| formula | space group | system | measured | functional | remark | result |
|---|---|---|---|---|---|---|
| tetragonal bismuth oxytelluride (Bi2O2Te) | I4/mmm | Cl interstitial | - | a hydrogen-like model (on r2SCAN's band mass) | a hydrogen-like estimate | donor transition level below the conduction band minimum 0.00 eV; depth ΔE of the deepest defect level from the closer of E_c and E_v 0.00 eV |
| wadeite-type O9Rb2Si3Sn | - | (10-10) slab | - | DFT-r2SCAN | - | VBM depth below vacuum 6.28 eV |
| monoclinic Dy3OsSi3 | C2/m | - | - | DFT-r2SCAN | - | bulk modulus B_0 110 GPa |
| monoclinic ClSbSe2Sn | C2/m | - | - | r2SCAN+rVV10 | - | atomic volume 28.8 Å3/atom |
| rhombohedral AsCuGeS | R3m | - | - | r2SCANh | - | atomic volume 20.0 Å3/atom |
| NdCuAg | C2/m | - | - | DFT-r2SCAN | - | atomic volume 21.0 Å3/atom |
| rhombohedral Fe2Gd3Ni7 | R-3m | - | - | DFT-r2SCAN | - | enthalpy of formation -0.28 eV atom⁻¹ |
| tetragonal Pd6S | P4/mmm | - | - | DFT-r2SCAN | - | G-modulus 42 GPa; Young's modulus (Y) 116 GPa |
| KCuSn3 | I4mm | (114) surface | - | DFT-r2SCAN | - | specific surface energy 0.50 J m⁻² |
| orthorhombic Br2O2Pb3 | Pnma | - | - | DFT-HSE06 | - | calculated lowest direct bandgap 3.35 eV; calculated E_g^SOC 3.06 eV |
| 6H-BaRuO3 | P63/mmc | - | - | DFT-r2SCAN | - | enthalpy of formation -2.04 eV atom⁻¹ |
| monoclinic La4SSb3 | P2/c | (10-1) slab | - | DFT-r2SCAN | - | r²SCAN adsorption energy of NH2 -0.63 eV |
| L12 Al3Gd | - | (111) slab | - | DFT-r2SCAN | - | specific surface energy 1.31 J m⁻² |
| orthorhombic yttrium borate (YBO3) | Cmcm | (100) slab | - | DFT-r2SCAN | - | specific surface energy 0.81 J m⁻² |
| orthorhombic HfRb2Se3 | Cmcm | - | - | r2SCAN+rVV10 | - | crystal density 4.84 g/cm³; energy above the convex hull of competing phases -55 meV atom⁻¹; cohesive energy of the solid 4.31 eV atom⁻¹ |
| Ti8GeO3(CO3)15 | P1 | - | - | DD-r2SCANH with spin-orbit coupling | - | calculated electronic band gap 4.91 eV |
| monoclinic AgBi5Nb4O18 | Cm | - | - | DFT-HSE06 | - | calculated electronic band gap 3.61 eV |
| monoclinic NaO7V3 | C2 | - | - | r2SCAN+U | - | maximum local moment m_max 1.45 μB; μ_0M_s 0.17 T; ferromagnetic stabilization energy relative to the lowest competing magnetic order 4 meV per magnetic atom |
| monoclinic Lu7O32Ta8Ti | C2 | - | - | r2SCANh | the magnetic order is undecided | magnetic moment 0.02 μB/atom |
| triclinic S3Sb8Se9 | P-1 | Co interstitial | - | the study of a defect in HSE06 (with r2SCAN+rVV10's lattice and size correction) | - | HSE06 defect acceptor level above the VBM 1.53 eV |
| orthorhombic zirconium pyrophosphate (ZrP2O7) | Pnnm | - | ZrP2O7 (Pbca): volume 14.01 Å³/atom (diffraction) | PBE0 | - | atomic volume 15.6 Å3/atom |
| Heusler InLuPd2 | - | (111) slab | - | DFT-r2SCAN | - | work function Φ 4.38 eV |
| Nb3GaC2 | P63/mmc | - | - | DFT-r2SCAN | - | crystal density 7.73 g/cm³; energy above the convex hull of competing phases -11 meV atom⁻¹; cohesive energy of the solid 6.87 eV atom⁻¹; N(E_F) 0.26 per eV per atom |
| monoclinic PRuS | P2_1/c | - | - | HSE06 with spin-orbit coupling where it matters, at 300 K | - | density of states effective mass of holes calculated with the HSE06 hybrid functional 1.39 m_0 |
| orthorhombic BiZr | Cmcm | (041) slab | - | DFT (LDA) | - | specific surface energy 1.10 J m⁻² |
| γ′-Co3Ti | - | compare: mixture | - | RPBE against the same mixture relaxed again | - | energy above the competing-phase mixture (RPBE) -44 meV atom⁻¹ |
| tetragonal FeGe3La | I4mm | - | - | DFT-r2SCAN | - | maximum local moment m_max 1.74 μB; μ_0M_s 0.15 T; Fermi-level spin polarization magnitude 5 %; ferromagnetic stabilization energy relative to the lowest competing magnetic order 49 meV per magnetic atom |
| orthorhombic AuK3Te | Cmcm | - | - | G₀W₀@r2SCAN (with r2SCAN's spin-orbit coupling added) | - | calculated minimum direct band gap (G0W0+SOC) 3.21 eV; calculated difference between the direct and fundamental band gaps (G0W0+SOC) 0.12 eV |
| orthorhombic AgCrS4Zr | Imma | - | - | r2SCANh | - | enthalpy of formation -1.24 eV atom⁻¹ |
| orthorhombic Cu2SSe2Sn | Cmc2_1 | - | - | DFT-r2SCAN | - | atomic volume 22.2 Å3/atom |
| monoclinic O5PdSe2 | C2/c | - | - | r2SCAN+rVV10 | - | G-modulus 18 GPa; Young's modulus (Y) 45 GPa |
| cubic Hf2OsRh | Fm-3m | (211) slab | - | DFT-r2SCAN | - | specific surface energy 2.24 J m⁻² |